Task: estimate the rVV10 result for SO₂ [No. 15] (remark: without LO-TO splitting).
Answer: highest-frequency Γ mode without LO–TO splitting 854 cm-1
As measured, SO2 (Aea2) has a highest zone-centre phonon of 1322 cm⁻¹ (infrared absorption).

Task: estimate the PBEsol result for ordered In₀.₂₅Ga₀.₇₅As₀.₅Sb₀.₅ [No. 160] (remark: without LO-TO splitting).
Answer: highest-frequency Γ mode without LO–TO splitting 251 cm-1

Task: estimate the PBEsol result for Ti2Ta3 [C2/m] (remark: without LO-TO splitting).
Answer: highest-frequency Γ mode without LO–TO splitting 206 cm-1

Q: What does LDA give for CsTl2InCl6 [R3] (remark: without LO-TO splitting)?
A: The highest-frequency Γ mode without LO–TO splitting is 269 cm-1.

Task: estimate the r2SCAN result for TaRhNi₄ [No. 216] (remark: without LO-TO splitting).
Answer: highest-frequency Γ mode without LO–TO splitting 433 cm-1

Task: estimate the r2SCAN result for Cu4ZnAl [C2/m] (+1.5% biaxial strain in the (100) plane) (remark: doubtful: it relaxed to a cell whose proportions differ from the given one's by over 8%; without LO-TO splitting).
Answer: highest-frequency Γ mode without LO–TO splitting 298 cm-1

Q: What does r2SCAN give for Mg3Be3Se4Te2 [P3m1] (on the lattice of Cd3Be3Se4Te2) (remark: without LO-TO splitting)?
A: The highest-frequency Γ mode without LO–TO splitting is 522 cm-1.

Task: estimate the GFN1-xTB (tight binding) result for In₃AlNP₃ [No. 8] ([001]–[010] shear strain: +1.8%) (remark: without LO-TO splitting).
Answer: highest-frequency Γ mode without LO–TO splitting 394 cm-1

Q: What does r2SCAN give for HgInPSe [No. 160] (remark: without LO-TO splitting)?
A: The highest-frequency Γ mode without LO–TO splitting is 303 cm-1.

Q: What does r2SCAN give for Rb₂YScS₄ [No. 10] (remark: without LO-TO splitting)?
A: The highest-frequency Γ mode without LO–TO splitting is 298 cm-1.

Task: estimate the r2SCAN result for ordered Cs₁.₅Rb₀.₅Te [No. 115] (at a pressure of 0.5 GPa) (remark: without LO-TO splitting).
Answer: highest-frequency Γ mode without LO–TO splitting 86 cm-1

Q: What does PBEsol give for ordered In₀.₆Al₀.₄P₀.₆As₀.₄ [No. 44] (+2% equibiaxial strain in (001)) (remark: without LO-TO splitting)?
A: The highest-frequency Γ mode without LO–TO splitting is 391 cm-1.

Task: estimate the PBEsol result for ScInGaAl [No. 47] (remark: without LO-TO splitting).
Answer: highest-frequency Γ mode without LO–TO splitting 284 cm-1

Task: estimate the PBEsol result for Sc₄Zr₂In₂ON [No. 139] (remark: without LO-TO splitting).
Answer: highest-frequency Γ mode without LO–TO splitting 542 cm-1

Task: estimate the MACE-MPA-0 (machine-learned potential) result for ScCdNi₄ [No. 216] (fixed ScMnNi₄ cell) (remark: without LO-TO splitting).
Answer: highest-frequency Γ mode without LO–TO splitting 310 cm-1

Q: What does BEEF-vdW give for Bi₃O₄I [No. 123] (remark: without LO-TO splitting)?
A: The highest-frequency Γ mode without LO–TO splitting is 460 cm-1.

Task: estimate the PBEsol result for A7 Sb (+3% equibiaxial strain in (101̄0)) (remark: without LO-TO splitting).
Answer: highest-frequency Γ mode without LO–TO splitting 144 cm-1
In experiments on unstrained Sb (R-3m), the highest zone-centre phonon is 155.8 cm⁻¹ (single crystal, 7 K, femtosecond pump-probe reflectivity).

Task: estimate the HSE06 result for IrCu₂ [No. 71] (remark: without LO-TO splitting).
Answer: highest-frequency Γ mode without LO–TO splitting 200 cm-1

Q: What does PBEsol give for ZrMo2AlN4 [P3m1] (remark: without LO-TO splitting)?
A: The highest-frequency Γ mode without LO–TO splitting is 778 cm-1.

Q: What does EAM (force field) give for Fe₂Pt₃Co [No. 12] (remark: without LO-TO splitting)?
A: The highest-frequency Γ mode without LO–TO splitting is 238 cm-1.

Q: What does HSE06 give for TiN [No. 189] (remark: without LO-TO splitting)?
A: The highest-frequency Γ mode without LO–TO splitting is 764 cm-1.

Task: estimate the PBEsol result for MgGeN₂ [No. 156] (remark: without LO-TO splitting).
Answer: highest-frequency Γ mode without LO–TO splitting 817 cm-1

Q: What does MACE-MPA-0 (machine-learned potential) give for Ti₄Ag₃Hg [No. 139] (remark: without LO-TO splitting)?
A: The highest-frequency Γ mode without LO–TO splitting is 211 cm-1.

Task: estimate the PET-MAD-S 1.6 (machine-learned potential) result for α′-Ag₃In [No. 221] (remark: without LO-TO splitting).
Answer: highest-frequency Γ mode without LO–TO splitting 145 cm-1